First-principles data

Ba3Sc2GeV2AsO5 (space group I4mm)
functional: r²SCAN
largest local moment: 1.57 μB
saturation magnetization: 0.00 T
unsigned degree of spin polarisation at EF: 0.00 %

Pr2Cd6O8(O2) (space group C2/m)
functional: r²SCAN
formation energy from the elements: -1.8 eV atom⁻¹

VSiO3(2-1-13) (space group R-3)
functional: r²SCAN
surface energy σ: 1.5 J/m^2

YSn2TaN4 (space group C2/m)
functional: r²SCAN+rVV10
density ρ: 6.94 g/cc
formation energy with respect to competing phases: 194 meV per atom
crystal binding energy relative to isolated atoms: 5.64 eV atom⁻¹

hexagonal tungsten bronze iron trifluoride
functional: r²SCAN+U
largest local moment: 4.10 μB
saturation magnetization: 0.00 T
E(lowest non-FM order) − E(FM): -109 meV per magnetic atom
measured: FeF3 (Fd-3m): ordered moment = 3.32 μB (for Fe, by neutron scattering); FeF3 (R-3c): saturation magnetisation = 0.004 T (300 K)

Au2Al3Si5 (space group C2/c)
functional: r²SCAN
volume per atom: 19 Å3/atom

Se2Br (space group C2/m)
functional: r²SCAN+rVV10
formation energy from the elements: 0.0 eV atom⁻¹

TiFeGe (space group Pnma)
functional: r²SCAN
bulk elastic modulus: 142 GPa